Calculated properties

With r2SCAN meta-GGA, we obtain for a (112)-oriented BiPaO4 surface [I4_1/amd] an ionisation energy of 6.19 eV. With r2SCAN meta-GGA, we obtain for a (11-20)-oriented CaLa2SnO6 surface [R-3] an ionisation energy of 5.67 eV. Calculations on a (0001)-oriented tungsten disulfide surface [P-62c] with r2SCAN+D4 yield an ionisation energy of 5.61 eV. Experimentally, WS2 (R3m) has an ionisation energy of 5.74 eV (film, 1 layer). With r2SCAN meta-GGA, we obtain for a (-113)-oriented Ca4TiN4 surface [P-1] an ionisation energy of 2.87 eV. Calculations on a (010)-oriented MgBeSi2N4 surface [Pc] with r2SCAN meta-GGA yield an ionisation energy of 4.93 eV. Calculations on a (100)-oriented KSrSiTe3 surface [P2_1/c] with r2SCAN meta-GGA yield an ionisation energy of 4.73 eV. With r2SCAN+U+rVV10, we obtain for the (100) surface of VSbO5 [P21/c] an ionisation energy of 9.13 eV. Calculations on a (112)-oriented Sr3IrO6 surface [P2_1/c] with r2SCAN meta-GGA yield an ionisation energy of 4.39 eV. Calculations on the (010) surface of LiFeSiO4 [Pnma] with r2SCAN meta-GGA yield an ionisation energy of 6.01 eV. Calculations on a (001)-oriented SrNd2Ga2O7 surface [P2_1/c] with r2SCAN meta-GGA (remark: 4f levels left out) yield an ionisation energy of 6.17 eV. Calculations on a (10-17)-oriented Sr6Mg2Sb2Te5 surface [R-3m] with r2SCAN+rVV10 yield an ionisation energy of 3.97 eV. With r2SCAN meta-GGA, we obtain for a (310)-oriented NiCoRh4O8 surface [F-43m] an ionisation energy of 5.09 eV. Calculations on the (131) surface of Ca2PaN3 [C2/c] with r2SCAN meta-GGA yield an ionisation energy of 3.20 eV. Calculations on a (001)-oriented Na2Zr7N10 surface [P2_1/m] with r2SCAN meta-GGA yield an ionisation energy of 1.48 eV. With r2SCAN+rVV10, we obtain for a (0001)-oriented barium thorate surface [R-3] an ionisation energy of 3.17 eV. Calculations on a (100)-oriented AgBi2NbTe2O10 surface [P-1] with r2SCAN meta-GGA yield an ionisation energy of 5.15 eV. With r2SCAN+rVV10, we obtain for the (100) surface of TlF3·H2O [C2/m] an ionisation energy of 8.82 eV. Calculations on a (101)-oriented K3GdBr6 surface [P2_1/c] with r2SCAN meta-GGA yield an ionisation energy of 6.12 eV. Calculations on a (100)-oriented iron antimonate surface [I4_1md] with r2SCAN meta-GGA yield an ionisation energy of 7.07 eV. Calculations on the (110) surface of InAlSb2 [I-42d] with r2SCAN+rVV10 yield an ionisation energy of 4.95 eV. With r2SCAN meta-GGA, we obtain for a (010)-oriented Li2Mg3Hg3SiS9 surface [Cm] an ionisation energy of 6.07 eV. Calculations on a (110)-oriented CrWO4 surface [P2_1/c] with r2SCAN+U yield an ionisation energy of 5.26 eV. With r2SCAN+rVV10, we obtain for a (010)-oriented beta-lithium arsenate surface an ionisation energy of 6.62 eV. With r2SCAN meta-GGA, we obtain for the (110) surface of La3Bi5O12 [I-43m] an ionisation energy of 4.82 eV. Calculations on a (100)-oriented BiScO4 surface [I4_1/a] with r2SCAN meta-GGA yield an ionisation energy of 8.01 eV. Calculations on a (11-20)-oriented Sr9Lu3ScGa2O18 surface [P-3c1] with r2SCAN meta-GGA yield an ionisation energy of 3.75 eV. With r2SCAN meta-GGA, we obtain for a (001)-oriented K2BeH4 surface [Pnma] an ionisation energy of 4.68 eV. Calculations on a (010)-oriented Hg(NO3)2 surface [Ccce] with r2SCAN+D4 yield an ionisation energy of 8.65 eV. Calculations on the (110) surface of Pb2P2S6 [P21/c] with r2SCAN meta-GGA yield an ionisation energy of 6.13 eV. With DFT (PBEsol), we obtain for a (010)-oriented Si5O4N4 surface [Pmc2_1] an ionisation energy of 6.70 eV. Calculations on a (100)-oriented cesium ditungstate surface [P2_12_12] with r2SCAN+U+rVV10 yield an ionisation energy of 4.86 eV. With r2SCAN+rVV10, we obtain for a (001)-oriented SrGeOSe2 surface [P2_12_12_1] an ionisation energy of 5.93 eV.